First-principles data

[r2SCAN-L] GeSiC in P3m1, no. 156, at 3 GPa: volume per atom = 14 Å3/atom
[SevenNet-0 (machine-learned potential)] Ni2AuPb in P4/mmm, no. 123: polycrystalline shear modulus in the Voigt-Reuss-Hill approximation = 23.83 GPa, Hill-averaged Young's modulus = 67.15 GPa, elastic stiffness c11 = 164.9 GPa, elastic stiffness c12 = 94.87 GPa, elastic stiffness c13 = 109.4 GPa, elastic stiffness c33 = 153.0 GPa
[PBEsol+DMFT] FeIr3 in Fmmm, no. 69: largest lasting magnetic moment of any d shell in the paramagnetic regime = 1.243 Bohr magnetons, largest unscreened (instantaneous) d-shell local moment = 2.171 Bohr magnetons, effective mass enhancement = 1.790
[EAM (force field)] CoMo3 in Immm, no. 71 (remark: without LO-TO splitting): ω_max(Γ) = 269 cm^-1
[PBEsol] orthorhombic perovskite YInO3, at 1.5 GPa: static relative permittivity = 40 [measured: YInO3 (P63cm) at ambient pressure: static permittivity 10 (295 K, impedance spectroscopy)]
[PBEsol] KTl2InF4 in Pm (remark: without LO-TO splitting): ω_max(Γ) = 280 cm^-1
[HSE06] CsAuZnTe2 in Cmme, no. 67: computed VBM–CBM gap = 2.2 eV
[mBEEF] SnPbGe2Te6 in P312, no. 149: electronic density of states near the Fermi level (within about 0.2 eV) = 0.282 states/eV per atom